Task: estimate the r2SCAN meta-GGA result for Mg2MnRh in Fm-3m.
Answer: volume 15.9 Å³/atom

Q: What does r2SCAN meta-GGA give for Lu2NiAs2 in P6_3/mmc?
A: The volume is 19.4 Å³/atom.

Measurements on SrSO4 (Pnma) find a volume of 12.83 Å³/atom (diffraction).
Task: estimate the DFT (PBE) result for SrSO4 in P2_1/m.
Answer: volume 14.6 Å³/atom

Q: What does r2SCAN meta-GGA give for CaSi2CN2 in Cm?
A: The volume is 11.5 Å³/atom.

Task: estimate the r²SCAN+U result for NaCuNiF6 in P-31c.
Answer: volume 12.2 Å³/atom

Q: What does r2SCAN meta-GGA give for Mo2Mn4AlSi in R-3m?
A: The volume is 14.0 Å³/atom.

Task: estimate the r2SCAN meta-GGA result for Cr2PaWO8 in P2.
Answer: volume 11.4 Å³/atom

Q: What does r²SCAN+rVV10 give for ThC7 in C2/m?
A: The volume is 10.7 Å³/atom.

In the lab, SrMgSn (Pnma) shows a volume of 29.35 Å³/atom (diffraction).
Q: What does r2SCAN meta-GGA give for SrMgSn in F-43m?
A: The volume is 33.7 Å³/atom.

Q: What does r²SCAN+U give for Mn9O10 in C2/m?
A: The volume is 11.1 Å³/atom.

Q: What does r2SCAN meta-GGA give for Sr2ScAlO5 in Ima2?
A: The volume is 13.7 Å³/atom.

Q: What does DFT (PBE) give for K2TiS3 in Cmc2_1?
A: The volume is 27.3 Å³/atom.

Task: estimate the HSE06 hybrid DFT result for Li2S2 in I4/mcm.
Answer: volume 20.6 Å³/atom

Task: estimate the DFT (PBE) result for YMn3B2 in P6/mmm.
Answer: volume 11.9 Å³/atom

Task: estimate the r2SCAN meta-GGA result for FeThO3F2 in C2/c.
Answer: volume 14.4 Å³/atom

As measured, BaSm2PtO5 (P4/mbm) has a volume of 14.64 Å³/atom (diffraction).
Q: What does r2SCAN meta-GGA give for BaSm2PtO5 in P4/mbm?
A: The volume is 14.7 Å³/atom.